Calculated properties

| Formula | Space group | System | Method | Remark | Result | expt. |
|---|---|---|---|---|---|---|
| hafnium germanide (Hf5Ge3) | No. 193 | at 16 GPa | r²SCAN | - | V/N 17.2 Å^3/atom | - |
| CoPdSi4 | R-3m | on the lattice of RuPdSi4 | r²SCAN+rVV10 | - | near-Fermi-level density of states (DOS, window half-width ≈ 0.2 eV) 0.188 states/eV per atom | - |
| C4H6N4O3Se2 | No. 2 | - | r²SCAN+D3(BJ) | - | computed bandgap 3.41 eV | - |
| intermetallic CeIr3 | No. 166 | uniaxial [11-20] strain of +1.6% | PET-OMat-S (machine-learned potential) | - | V/N 18.2 Å^3/atom | unstrained CeIr3 (R-3m): volume 17.65 Å³/atom (diffraction) |
| barium manganese oxide (Ba3Mn2O7) | No. 44 | - | MVS | - | net spin moment 0.50 Bohr magnetons per atom | - |
| tantalum niobium molybdenum sulfide (TaNb2MoS8) | No. 187 | uniaxial [1-100] strain of +4.5% | r²SCAN+D3(BJ) | - | a 3.389 Å; lattice constant c 24.33 Å; calculated density 5.084 g cm⁻³; mean nearest-neighbor separation 2.453 Å; minimum distance from Mo to its nearest neighbors 2.427 Å; maximum distance from Mo to its first-shell neighbors 2.478 Å | - |
| Y3Co2In4 | P-6 | - | PBEsol | - | formation energy -0.43 eV/atom | - |
| C14H8Se2 | No. 14 | at 3 GPa | HSE06+D3 | - | computed lowest direct band-gap energy E_dir 3.015 eV | - |
| iron rhodium fluoride (FeRhF5) | No. 15 | - | PBE+U | - | a 8.692 Å; length of lattice vector b 6.532 Å; lattice constant c 7.517 Å; conventional unit cell angle β 115.2 degrees | - |
| orthorhombic BaSi2 | Pnma | - | B1WC | - | computed lowest direct band-gap energy E_dir 1.655 eV | BaSi2 (Pnma): smallest direct gap 1.39 eV (film, 500 nm, 295 K, direct absorption edge from photocurrent spectrum) |
| HfZr2Pt2NiAl3 | Amm2 | - | PBEsol | - | near-Fermi-level density of states (DOS, window half-width ≈ 0.4 eV) 0.423 states/eV per atom | - |
| Ta2CoZn | P4/mmm | - | r²SCAN+rVV10 | - | V/N 14.7 Å^3/atom | - |
| NbW2S3Te3 | Cm | +2.4% biaxial strain in the (100) plane, other dimensions held | optB88-vdW | - | near-Fermi-level density of states (DOS, window half-width ≈ 0.2 eV) 0.354 states/eV per atom | - |
| Pt2Si | Fm-3m | - | RPA@r²SCAN | doubtful: it includes the strain energy of another functional's geometry | formation energy -0.64 eV/atom | Pt2Si (I4/mmm): formation enthalpy -213 kJ/mol (298 K) |
| intermetallic TaNb2Mo8 | No. 12 | - | r²SCAN+rVV10 | - | V/N 16.1 Å^3/atom | - |
| Pu | Fddd | +3.6% biaxial strain in the (010) plane | r²SCAN | doubtful | lowest optical-branch frequency at the BZ center (negative for an imaginary mode) 114.5 cm-1 | - |
| intermetallic TiTaNiGa5 | No. 123 | - | HSE06 | - | computed bandgap 0.00 eV | - |
| intermetallic Fe2AuNi4 | No. 44 | - | HSE06 | - | computed bandgap 0.00 eV | - |
| NaFeP | P4/nmm | - | PBEsol | - | formation energy -0.52 eV/atom | - |
| iron selenide (Fe2Se3) | No. 148 | lattice parameters set to Fe2S3 values | HSE06 | - | computed bandgap 0.00 eV | - |
| Li3AsO4 | P-43n | +3% biaxial strain in the (001) plane | LDA | - | conduction-band effective mass 0.57 mₑ | - |
| HfTiGe2O8 | Imm2 | +1.5% biaxial strain in the (001) plane, other dimensions held | BEEF-vdW | - | computed bandgap 1.46 eV | - |
| tantalum tungsten arsenide (TaWAs2) | No. 44 | - | PBEsol | - | near-Fermi-level density of states (DOS, window half-width ≈ 0.2 eV) 0.427 states/eV per atom; shear modulus (VRH average) 119.0 GPa; E_Hill 298.5 GPa; Poisson's ratio (Voigt–Reuss–Hill average) 0.254; v_L (polycrystal) 5.269 km/s; polycrystalline transverse sound velocity 3.025 km/s | - |
| indium aluminum selenide (In2AlSe4) | No. 121 | - | MS-PBEl | - | near-Fermi-level density of states (DOS, window half-width ≈ 0.4 eV) 0.303 states/eV per atom | - |